* Pb3Se2Te (P-3m1): r2SCAN volume 31.0 Å³/atom
* Pb3PdVO6 (R-3c): PBE+U volume 14.9 Å³/atom
* S2 V1, 2D sheet: LDA length of lattice vector a 3.087 Å, nearest-neighbor distance averaged over all atoms 2.307 Å, distance between the outermost atomic planes 2.929 Å
* Cs1 In1 O1 S1 (Pmm2), at 1.5 GPa: HSE06@PBE calculated band-gap energy 1.29 eV
* Nb2 Ta1 Ti1 (Pmmm): PBEsol density 10.01 g/cm3, nearest-neighbor distance averaged over all atoms 2.811 Å, length of lattice vector a 3.244 Å, lattice parameter b 4.592 Å, unit cell dimension c 4.618 Å, average of the 8 shortest interatomic distances from the Nb site 2.816 Å
* WO3 (Pm-3m), +1% biaxial strain in the (001) plane, other dimensions held: GW (G₀W₀@PBE) calculated direct gap E$_{g}$,dir 2.135 eV; vs experiment: unstrained WO3 (P21/c): smallest direct gap = 3.5 eV (direct optical gap, photoelectrochemical)
* Na (I4/mmm): PET-OMat-S (machine-learned potential) volume 36.9 Å³/atom; vs experiment: Na (Im-3m): volume = 39.49 Å³/atom (293 K, diffraction)
* TiNbO4 (I-4m2): PBEsol volume 12.1 Å³/atom
* Hg4 S5 Zn1 (R3m), (10-10) plane strained biaxially by -0.8%: PBE elastic strain energy 0.783 meV atom⁻¹, half-trace of the in-plane stress tensor (compression negative) -0.618 GPa
* ZnMg3O4 (P4mm): r2SCAN+D3(BJ) hole effective mass (harmonic mean over directions) 0.749 m_0
* Al2 Ni1 Ru1 (P4/mmm), -1% uniaxial deformation along [100]: PBEsol (remark: without LO-TO splitting) highest Γ-point phonon frequency 385 cm-1
* Al1 Ga2 In1 Sb4 (Pm): LDA volume 29.3 Å³/atom
* TaNbO5 (Pmn21), +2% uniaxial strain along [001]: PBE length of lattice vector a 3.821 Å, lattice parameter b 3.936 Å, unit cell dimension c 13.32 Å, density 5.864 g/cm3, nearest-neighbor distance averaged over all atoms 1.891 Å, shortest O–X distance (X in the first shell) 1.802 Å
* beta-Si3N4 (P63/m), -2% biaxial strain in the (0001) plane: PBEsol out-of-plane strain ε$_{⊥}$ for the (0001) orientation 0.954 %
* Bi2S3 (Pnma): PBE+D3(BJ) hole effective mass (harmonic mean over directions) 1.579 m_0
* siderite (FeCO$_{3}$), +2% biaxial (11-20) strain at constant perpendicular cell length: r2SCAN magnetic moment per atom 0.80 μ_B/atom
* WC-type MoN (P-6m2): LDA volume 9.8 Å³/atom; vs experiment: MoN (P63mc): volume = 10.01 Å³/atom (diffraction)
* α-SnO (P4/nmm): LDA volume 16.7 Å³/atom; vs experiment: volume = 17.48 Å³/atom (diffraction)
* Co3 Pt1 Si4 (R3): GFN1-xTB (tight binding) Voigt–Reuss–Hill shear modulus 49.89 GPa, Young's modulus E in the Hill approximation 134.4 GPa, elastic modulus C$_{11}$ 222.0 GPa, elastic modulus C$_{12}$ 124.1 GPa, elastic modulus C$_{13}$ 110.6 GPa, elastic modulus C$_{33}$ 186.7 GPa
* Nd2CuO4 (I4/mmm), +0.75% biaxial strain in the (001) plane: HSE06 calculated band-gap energy 0.00 eV
* WMo3 (C2/m): PBEsol DOS near E$_{F}$ (about ±0.2 eV) 0.559 states/eV per atom
* Ag1 Ga2 Na1 S4 (C2/m), at 1 GPa: PET-OMat-S (machine-learned potential) volume 18.5 Å³/atom
* Ga2 La1 Rh3 (P6/mmm), (0001) plane strained biaxially by +2%: PBEsol (remark: doubtful: the k-mesh, or the interpolation on it, may be too coarse) DOS near E$_{F}$ (about ±0.2 eV) 0.547 states/eV per atom
* AgAuCd2Bi2 (R3m), +1% biaxial strain in the (0001) plane: WC DOS near E$_{F}$ (about ±0.2 eV) 0.362 states/eV per atom
* Ge2 O6 Sn1 Zr1 (Amm2): SevenNet-l3i5 (machine-learned potential) formation energy per atom -1.69 eV/atom
* Ge1 O8 Si2 Sn1 (P1), +1.5% uniaxial deformation along [001]: r2SCAN (remark: doubtful) hole effective mass (harmonic mean over directions) 5.991 m_0
* tetragonal HfO$_{2}$, (001) plane strained biaxially by +0.5%: PBEsol low-frequency dielectric constant 79.4; vs experiment: HfO2 (phase not stated): static permittivity = 25 (gate dielectric)
* Ag1 F6 Sn1 (P-1): PBEsol DOS near E$_{F}$ (about ±0.2 eV) 0.735 states/eV per atom
* K6MnSe4 (P63mc), spins ferromagnetic: LDA magnetic moment per atom 0.45 μ_B/atom
* Br5 Cr2 I1, 2D sheet: PBE largest single-site spin moment (m$_{max}$) 2.746 Bohr magnetons
* ScInO3 (R3c): PBEsol bulk elastic modulus 175 GPa
* Be1 S2 Zn1 (P3m1), (0001) plane strained biaxially by +1.5%: MACE-MPA-0 (machine-learned potential) volume 17.7 Å³/atom